Within HSE06+D3(BJ), TaMoS3Te (space group No. 156) (ε_biax = +2% in the (0001) plane) is found to have a density of states within about 0.2 eV of the Fermi level of 0.162 states/eV per atom, a spin polarisation near the Fermi level of -55.62 %, a largest spin moment on one atom of 0.374 μB, an energy relative to the unstrained cell of 11.16 meV/atom and a mean in-plane stress, positive in tension of 4.461 GPa.
Within HSE06, Au3GaAlSb5 (space group R3m) is found to have a calculated band gap of 0.0 eV.
Within PBEsol+DMFT, CuAgS4O10 (space group P-1) is found to have a largest lasting moment of a d shell in the paramagnet of 0.540 μB and a largest instantaneous moment of a d shell of 0.895 μB.
Sn2NbS3Se3 (space group No. 156) (P = 2 GPa) was studied in PBEsol+DMFT, where its largest lasting moment of a d shell in the paramagnet equals 0.247 μB, its largest instantaneous moment of a d shell equals 1.703 μB and its mass enhancement of the quasiparticles equals 1.187.
When unstrained FeC2N2S2 (C2/m) is measured, the band gap is 3.2 eV (powder, diffuse reflectance). FeC2N2S2 (space group C2/m) (-1.5% uniaxial strain along [100]) was studied in HSE06 (remark: not the ground state), where its calculated band gap equals 2.6 eV.
Pd3In2S2 (space group No. 166) was studied in MS-B86bl (remark: doubtful: it includes the strain energy of another functional's geometry), where its formation energy equals -0.4 eV/atom.
Within MACE-MPA-0 (machine-learned potential), In4AuAs5 (space group No. 44) is found to have an elastic Debye temperature of 197.1 K.
TaMn4Rh (space group No. 216) was studied in r2SCAN (remark: without LO-TO splitting), where its highest zone-center phonon equals 317 cm-1.
CoAl7 (space group P2/m) was studied in PBEsol, where its lowest optical phonon at the zone centre (negative if imaginary) equals 85.41 cm⁻¹, its electron-phonon coupling constant λ equals 0.524 and its electrons' mean free path at 300 K equals 8.118 nm.
rutile-type iridium oxide (+2.25% [100]/[001] shear strain) was studied in HSE06, where its density of states within about 0.2 eV of the Fermi level equals 0.376 states/eV per atom, its energy relative to the unstrained cell equals 2.108 meV/atom and its shear stress equals 2.867 GPa.
Within HSE12, GaAl2B2P5 (space group No. 44) is found to have a calculated smallest direct gap of 1.462 eV.
InBNP (space group P3m1) was studied in PET-OMAD-S (machine-learned potential), where its bulk modulus equals 131 GPa.
Measurements on SrCu2O2 (I41/amd) find a band gap of 3.3 eV (298 K). SrCu2O2 (space group No. 141) was studied in optB86b-vdW, where its calculated band gap equals 1.9 eV.
Within PBEsol, Al3GaS3Se3 (space group No. 146) is found to have a lowest optical phonon at the zone centre (negative if imaginary) of 104.1 cm⁻¹.
Within r2SCAN+SOC, Ti5Ga (space group No. 65) (ε_[001] = +3%, uniaxial) is found to have a volume of 17 Å³/atom.
Pb6SSe5 (space group No. 12) (ε_biax = -0.5% in the (100) plane) was studied in PBEsol (remark: doubtful: the gap is so narrow that the bands may be crossed or inverted), where its calculated smallest direct gap equals 0.153 eV.
Ca4SnP (space group No. 123) was studied in MACE-MPA-0 (machine-learned potential), where its highest zone-centre vibration of the computed cell equals 188.7 cm⁻¹.
Within HISS, CaLaIn4 (space group Imm2) is found to have a volume of 28 Å³/atom.
tantalum pentoxide (space group No. 59) was studied in HSE06+BSE (remark: doubtful: the reference from which the result counts may be unsound), where its binding energy of the lowest direct exciton equals 0.593 eV.
Within HSE06, MgCd3S3Se (space group No. 156) (remark: without LO-TO splitting) is found to have a highest zone-center phonon of 324 cm-1.
In experiments on unstrained MnCo2Sn (L2_1, Fm-3m), the ordered moment is 3.6 μB (for Mn). MnCo2Sn (space group No. 225) (under biaxial strain of +3% in the (001) plane, other dimensions fixed) was studied in PBEsol+SOC, where its density of states within about 0.2 eV of the Fermi level equals 0.402 states/eV per atom, its largest spin moment on one atom equals 3.255 μB and its largest orbital moment on one atom, in size equals 0.037 μB.
Within r2SCAN+D3(BJ), AgGaSeTe (space group Cc) (at 3 GPa) is found to have a calculated band gap of 0.9 eV.
Within MACE-MPA-0 (machine-learned potential), SrCu3O4 (space group No. 65) (ε_[010] = -0.5%, uniaxial) is found to have a volume of 14 Å³/atom.
LaTi2MgC (space group No. 123) was studied in r2SCAN, where its lowest optical phonon at the zone centre (negative if imaginary) equals 36.79 cm⁻¹.